Calculated properties

C6H15Cl3CuN2O [Pna21]
functional: r²SCAN+D3(BJ)
lowest optical phonon at the zone centre (negative if imaginary): 36.19 cm⁻¹

Lu9ZnGa2 [Cmmm]
functional: DFT-PBEsol
volume: 24.2 Å³ per atom

Mn2Co4SiGe [P4/mmm]
functional: hybrid DFT (HSE06)
energy of formation: -0.31 eV per atom

NbPd2 [Immm], at 12 GPa
functional: hybrid DFT (HSE06)
calculated band gap: 0.00 eV

C12H4Sb2Se2 [P-1]
functional: r²SCAN+rVV10
volume: 13.7 Å³ per atom

Cd5HgS5Te [P3m1]
functional: MACE-MPA-0 (machine-learned potential)
energy of formation: -0.51 eV per atom

Cu3PTe4 [P-43m]
functional: DFT-PBEsol
volume: 25.1 Å³ per atom

La4Ti3O12 [R-3]
functional: GW (G0W0@HSE06)
calculated smallest direct gap: 4.979 eV
lab value: band gap 3.9 eV (powder, diffuse reflectance)

WMo2Se4Te2 [P3m1], +3.6% uniaxial strain along [11-20]
functional: DFT (LDA)
mean electron mass: 0.66 electron masses

Cu8Ru [I4/mmm]
functional: DFT-PBEsol
density of states within about 0.2 eV of the Fermi level: 0.684 states/eV per atom
shear modulus (Hill average): 54.41 GPa
Young's modulus (Hill average): 148.5 GPa
elastic constant C11: 285.8 GPa
elastic constant C12: 96.96 GPa
elastic constant C13: 165.6 GPa

cubic Laves phase TaCo2
functional: PBEsol+SOC
density of states within about 0.2 eV of the Fermi level: 1.453 states/eV per atom
largest spin moment on one atom: 0.364 μB
largest orbital moment on one atom, in size: 0.029 μB

MoTiGaC [P-3m1]
functional: DFT-PBEsol
density of states within about 0.2 eV of the Fermi level: 0.298 states/eV per atom
shear modulus (Hill average): 122.5 GPa
Young's modulus (Hill average): 299.6 GPa
elastic constant C11: 333.1 GPa
elastic constant C12: 86.63 GPa
elastic constant C13: 119.8 GPa

Sc4Ag2ZnAl [R-3m]
functional: r²SCAN+SOC
density of states within about 0.2 eV of the Fermi level: 0.726 states/eV per atom

MgHg2Be2Te5 [R3m], at 2 GPa
functional: DFT (r2SCAN)
mean electron mass: 0.12 electron masses

Sc6HfZrO2 [Cm]
functional: DFT (r2SCAN)
elastic Debye temperature: 388.0 K

Pb2TaO4 [I4/mmm], on the lattice of Ba2TaO4
functional: hybrid DFT (HSE06)
density of states within about 0.2 eV of the Fermi level: 0.387 states/eV per atom

AgCdSbS4 [I-4]
functional: DFT (LDA)
remark: doubtful: it relaxed to a cell whose proportions differ from the given one's by over 8%
bulk modulus: 32 GPa

Sn2Hg2SeTe3 [R-3m]
functional: optB88-vdW
remark: doubtful: it includes the strain energy of another functional's geometry
energy of formation: -0.25 eV per atom

Ta2W5 [C2/m]
functional: LAK
remark: doubtful: it includes the strain energy of another functional's geometry
energy of formation: -0.07 eV per atom

Rb2Si2Se5 [C2/c], -1.2% biaxial strain in the (001) plane
functional: DFT-PBEsol
energy relative to the unstrained cell: 0.478 meV/atom
mean in-plane stress, positive in tension: -0.219 GPa

KAuS2O8 [P-1]
functional: DFT (LDA)
remark: doubtful
mean electron mass: 4.17 electron masses

CaCoF5 [Immm]
functional: SevenNet-0 (machine-learned potential)
bulk modulus: 48 GPa

CdMg5S5Se [P3m1]
functional: DFT (r2SCAN)
remark: without LO-TO splitting
top optical phonon: 399 cm⁻¹

Sn6SiC [P3m1]
functional: mBEEF
volume: 28.3 Å³ per atom